Task: estimate the r2SCAN meta-GGA result for L12 La3In (no spin).
Answer: formation energy -0.4 eV per atom

Q: What does r2SCAN+rVV10 give for CsCuS (space group Cmcm)?
A: The formation energy is -0.9 eV per atom.

Task: estimate the r2SCAN meta-GGA result for CuAu-ordered InAlAs2.
Answer: formation energy -0.5 eV per atom

Q: What does r2SCAN meta-GGA give for GdZnSi (space group I41md)?
A: The formation energy is -0.7 eV per atom.

Q: What does r2SCAN meta-GGA give for EuGa2 (space group Cmmm)?
A: The formation energy is -0.6 eV per atom.

Task: estimate the r2SCAN meta-GGA result for PrCd3As3 (space group P63/mmc).
Answer: formation energy -0.6 eV per atom

Task: estimate the DFT (PBE) result for antiperovskite Mn3PtN (space group Pm-3m).
Answer: formation energy -0.4 eV per atom

Task: estimate the r2SCAN+rVV10 result for MnThO (space group P21/m) (no spin).
Answer: formation energy -1.5 eV per atom

Q: What does r2SCAN+U give for MnThF6 (space group Fm-3m)?
A: The formation energy is -3.8 eV per atom.

Task: estimate the r2SCAN meta-GGA result for CdAl2SnN4 (space group Pc).
Answer: formation energy -0.7 eV per atom

Task: estimate the r2SCAN+D4 result for SbCl3·H2O (space group P21/m).
Answer: formation energy -1.1 eV per atom

Q: What does r2SCAN meta-GGA give for ThPaC2 (space group I41/amd)?
A: The formation energy is -0.5 eV per atom.

Q: What does r2SCAN meta-GGA give for U5N4F (space group P-1)?
A: The formation energy is -1.6 eV per atom.

Q: What does r2SCAN meta-GGA give for niobium(III) oxide (space group C2/c)?
A: The formation energy is -2.4 eV per atom.

Measurements on CoO (Fm-3m) find a formation enthalpy of -237.9 kJ/mol.
Q: What does r2SCAN+U give for cobalt(II) oxide (space group P63/mmc)?
A: The formation energy is -1.1 eV per atom.

Task: estimate the PBE0 result for LiLuO2 (space group P2/m).
Answer: formation energy -3.0 eV per atom